DFT results

We ran DFT-PBEsol on GaAl5N3P3 (P3m1) and found that its shear modulus (Hill average) is 57.64 GPa, its Young's modulus (Hill average) is 148.6 GPa, its elastic constant C11 is 190.5 GPa, its elastic constant C12 is 73.55 GPa, its elastic constant C13 is 74.58 GPa and its elastic constant C33 is 231.8 GPa. When alpha-Si3N4 (P31c) is calculated with DFT-PBEsol, the shear modulus (Hill average) is 130.4 GPa, the Young's modulus (Hill average) is 328.4 GPa, the elastic constant C11 is 403.3 GPa, the elastic constant C12 is 144.4 GPa and the elastic constant C13 is 127.2 GPa. Experimentally, it has a Young's modulus of 320 GPa (α, ceramic). Experimentally, Si3N4 (P63/m) has a shear modulus of 121 GPa (ceramic, hot-pressed NC-132, with sintering additive, uncorroded). When TiWCN (R3m) is calculated with PET-OMAD-S (machine-learned potential), the shear modulus (Hill average) is 167.6 GPa, the Young's modulus (Hill average) is 421.9 GPa, the elastic constant C11 is 494.9 GPa, the elastic constant C12 is 171.1 GPa, the elastic constant C13 is 203.2 GPa and the elastic constant C33 is 481.2 GPa. We ran WC on B1 cadmium(II) oxide and found that its shear modulus (Hill average) is 51.44 GPa, its Young's modulus (Hill average) is 137.6 GPa, its Poisson's ratio (Hill average) is 0.338, its longitudinal speed of sound in a polycrystal is 5.069 km/s, its transverse speed of sound in a polycrystal is 2.507 km/s and its elastic Debye temperature is 356.1 K. Experiment gives CdO (Fm-3m) a Debye temperature of 450 K. When Ga2CO (R3m) is calculated with SevenNet-l3i5 (machine-learned potential), the shear modulus (Hill average) is 58.12 GPa, the Young's modulus (Hill average) is 151.9 GPa, the elastic constant C11 is 270.1 GPa, the elastic constant C12 is 138.9 GPa, the elastic constant C13 is 62.80 GPa and the elastic constant C33 is 172.1 GPa. When La2PN (P4/mmm) (constrained to the Y2PN lattice) is calculated with MACE-MPA-0 (machine-learned potential), the shear modulus (Hill average) is 62.72 GPa, the Young's modulus (Hill average) is 168.5 GPa, the elastic constant C11 is 258.9 GPa, the elastic constant C12 is 198.3 GPa, the elastic constant C13 is 82.32 GPa and the elastic constant C33 is 370.1 GPa. We ran SevenNet-0 (machine-learned potential) on InGa2AlSb4 (Cm) and found that its shear modulus (Hill average) is 14.36 GPa and its Young's modulus (Hill average) is 38.52 GPa. We ran PET-OMat-S (machine-learned potential) on CaMg2Sb2 (P-3m1) and found that its shear modulus (Hill average) is 24.61 GPa, its Young's modulus (Hill average) is 61.31 GPa, its elastic constant C11 is 76.49 GPa, its elastic constant C12 is 28.96 GPa, its elastic constant C13 is 21.73 GPa and its elastic constant C33 is 65.95 GPa. We ran MACE-MPA-0+D3(BJ) (machine-learned potential) on InAl2As2Sb (Imm2) and found that its shear modulus (Hill average) is 25.10 GPa and its Young's modulus (Hill average) is 66.79 GPa. When InGa2SbAs2 (P3m1) is calculated with SevenNet-l3i5 (machine-learned potential), the shear modulus (Hill average) is 21.39 GPa, the Young's modulus (Hill average) is 55.27 GPa, the elastic constant C11 is 73.94 GPa, the elastic constant C12 is 29.75 GPa, the elastic constant C13 is 27.31 GPa and the elastic constant C33 is 81.80 GPa. We ran SevenNet-0 (machine-learned potential) on Li4NiF7 (F-43m) and found that its shear modulus (Hill average) is 11.16 GPa, its Young's modulus (Hill average) is 30.92 GPa, its elastic constant C11 is 52.72 GPa, its elastic constant C12 is 41.23 GPa, its elastic constant C44 is 17.37 GPa and its Poisson's ratio (Hill average) is 0.386. We ran PET-OMat-S (machine-learned potential) on Co2Ni2SiGe3 (Pm) and found that its shear modulus (Hill average) is 64.19 GPa and its Young's modulus (Hill average) is 169.0 GPa. When In4CN3 (Pm-3m) is calculated with PET-MAD-S 1.6 (machine-learned potential), the shear modulus (Hill average) is 90.00 GPa, the Young's modulus (Hill average) is 230.4 GPa, the elastic constant C11 is 270.0 GPa, the elastic constant C12 is 126.7 GPa, the elastic constant C44 is 104.8 GPa and the Poisson's ratio (Hill average) is 0.280. When CuAu-ordered CuInS2 (P-4m2) is calculated with DFT-PBEsol (remark: doubtful), the shear modulus (Hill average) is 25.84 GPa, the Young's modulus (Hill average) is 69.56 GPa, the elastic constant C11 is 122.5 GPa, the elastic constant C12 is 40.79 GPa, the elastic constant C13 is 64.08 GPa and the elastic constant C33 is 95.05 GPa. When L12 Ni3Pt (Pm-3m) is calculated with PET-OMat-S (machine-learned potential), the shear modulus (Hill average) is 89.01 GPa, the Young's modulus (Hill average) is 233.5 GPa, the elastic constant C11 is 284.3 GPa, the elastic constant C12 is 168.1 GPa and the elastic constant C44 is 118.5 GPa. We ran DFT (LDA) on SnGeTe2 (Pm) (remark: doubtful) and found that its shear modulus (Hill average) is 26.98 GPa, its Young's modulus (Hill average) is 65.87 GPa, its Poisson's ratio (Hill average) is 0.221, its longitudinal speed of sound in a polycrystal is 3.414 km/s, its transverse speed of sound in a polycrystal is 2.044 km/s and its elastic Debye temperature is 219.9 K. We ran SevenNet-l3i5 (machine-learned potential) on NbMoCN (P3m1) (ordered, space group P3m1, 62% unlike pairs) and found that its shear modulus (Hill average) is 104.5 GPa, its Young's modulus (Hill average) is 280.9 GPa, its elastic constant C11 is 436.6 GPa, its elastic constant C12 is 247.5 GPa, its elastic constant C13 is 230.1 GPa and its elastic constant C33 is 407.5 GPa. We ran MACE-MPA-0 (machine-learned potential) on Bi2ScAlO6 (P-6m2) and found that its shear modulus (Hill average) is 43.69 GPa, its Young's modulus (Hill average) is 118.1 GPa, its elastic constant C11 is 165.0 GPa, its elastic constant C12 is 116.4 GPa, its elastic constant C13 is 106.7 GPa and its elastic constant C33 is 205.4 GPa. When Al9PtNi2 (P4/mmm) is calculated with PET-OMat-S (machine-learned potential), the shear modulus (Hill average) is 32.65 GPa, the Young's modulus (Hill average) is 89.70 GPa, the elastic constant C11 is 193.5 GPa, the elastic constant C12 is 79.88 GPa, the elastic constant C13 is 81.01 GPa and the elastic constant C33 is 194.5 GPa. When MnFe4 (I4/mmm) is calculated with PET-OMat-S (machine-learned potential), the shear modulus (Hill average) is 54.49 GPa, the Young's modulus (Hill average) is 127.3 GPa, the elastic constant C11 is 247.3 GPa, the elastic constant C12 is -35.01 GPa, the elastic constant C13 is 40.36 GPa and the elastic constant C33 is 60.66 GPa. When Cd3In2GeO8 (Cm) is calculated with SevenNet-0 (machine-learned potential), the shear modulus (Hill average) is 27.35 GPa, the Young's modulus (Hill average) is 75.80 GPa, the Poisson's ratio (Hill average) is 0.386, the longitudinal speed of sound in a polycrystal is 4.785 km/s, the transverse speed of sound in a polycrystal is 2.065 km/s and the elastic Debye temperature is 286.9 K. We ran PET-OMat-S (machine-learned potential) on AgNaCl2 (R-3m) and found that its shear modulus (Hill average) is 8.45 GPa, its Young's modulus (Hill average) is 23.28 GPa, its elastic constant C11 is 46.57 GPa, its elastic constant C12 is 26.76 GPa, its elastic constant C13 is 24.51 GPa and its elastic constant C33 is 42.63 GPa. When InGa2N2As (P3m1) is calculated with PET-OMat-S (machine-learned potential), the shear modulus (Hill average) is 39.76 GPa, the Young's modulus (Hill average) is 104.6 GPa, the elastic constant C11 is 147.4 GPa, the elastic constant C12 is 70.69 GPa, the elastic constant C13 is 54.07 GPa and the elastic constant C33 is 198.9 GPa. When Rb2Cs2PCl (R-3m) is calculated with PBE+D3(BJ), the shear modulus (Hill average) is 4.87 GPa, the Young's modulus (Hill average) is 12.56 GPa, the elastic constant C11 is 19.69 GPa, the elastic constant C12 is 7.76 GPa, the elastic constant C13 is 6.63 GPa and the elastic constant C33 is 11.88 GPa. When gallium(III) antimonide is calculated with optB88-vdW, the shear modulus (Hill average) is 27.75 GPa, the Young's modulus (Hill average) is 69.16 GPa, the elastic constant C11 is 71.74 GPa, the elastic constant C12 is 32.22 GPa, the elastic constant C44 is 34.85 GPa and the Poisson's ratio (Hill average) is 0.246. When GaSb (F-43m) is measured, the shear modulus is 34.2 GPa (isotropic average of measured elastic constants), the Young's modulus is 76 GPa (cubic, 298 K), the C11 is 88.39 GPa (single crystal, 298 K), the C12 is 40.4 GPa (single crystal, 298 K, adiabatic), the C44 is 43.2 GPa (cubic) and the Poisson's ratio is 0.3 (sphalerite). When ZrTaSe2Te2 (P2/m) is calculated with SevenNet-l3i5 (machine-learned potential) (remark: doubtful: it relaxed to a cell whose proportions differ from the given one's by over 8%), the shear modulus (Hill average) is 8.91 GPa and the Young's modulus (Hill average) is 21.02 GPa. When TlScTe2 (R-3m) is calculated with DFT-PBE, the shear modulus (Hill average) is 20.04 GPa, the Young's modulus (Hill average) is 49.99 GPa, the elastic constant C11 is 59.38 GPa, the elastic constant C12 is 17.07 GPa, the elastic constant C13 is 22.03 GPa and the elastic constant C33 is 55.67 GPa. When LaScSi2O7 (C2) is calculated with MACE-MPA-0 (machine-learned potential), the shear modulus (Hill average) is 57.00 GPa, the Young's modulus (Hill average) is 149.6 GPa, the Poisson's ratio (Hill average) is 0.312, the longitudinal speed of sound in a polycrystal is 7.166 km/s, the transverse speed of sound in a polycrystal is 3.743 km/s and the elastic Debye temperature is 529.4 K. We ran PET-OMat-S (machine-learned potential) on In4Ga3N7 (R3m) and found that its shear modulus (Hill average) is 67.55 GPa, its Young's modulus (Hill average) is 173.2 GPa, its elastic constant C11 is 233.7 GPa, its elastic constant C12 is 82.18 GPa, its elastic constant C13 is 69.95 GPa and its elastic constant C33 is 284.1 GPa. When CdSiSb2 (P3m1) is calculated with PET-MAD-S 1.6 (machine-learned potential), the shear modulus (Hill average) is 14.14 GPa, the Young's modulus (Hill average) is 38.33 GPa, the elastic constant C11 is 61.89 GPa, the elastic constant C12 is 42.71 GPa, the elastic constant C13 is 26.18 GPa and the elastic constant C33 is 83.56 GPa. We ran PET-MAD-S 1.6 (machine-learned potential) on WZrSiGe (Pmm2) (remark: doubtful: it relaxed to a cell whose proportions differ from the given one's by over 8%) and found that its shear modulus (Hill average) is 60.54 GPa, its Young's modulus (Hill average) is 160.5 GPa, its Poisson's ratio (Hill average) is 0.326, its longitudinal speed of sound in a polycrystal is 5.053 km/s, its transverse speed of sound in a polycrystal is 2.567 km/s and its elastic Debye temperature is 333.3 K. We ran PET-OMat-S (machine-learned potential) on GaAlNP (P3m1) and found that its shear modulus (Hill average) is 52.73 GPa, its Young's modulus (Hill average) is 134.3 GPa, its elastic constant C11 is 163.9 GPa, its elastic constant C12 is 54.79 GPa, its elastic constant C13 is 56.09 GPa and its elastic constant C33 is 238.9 GPa.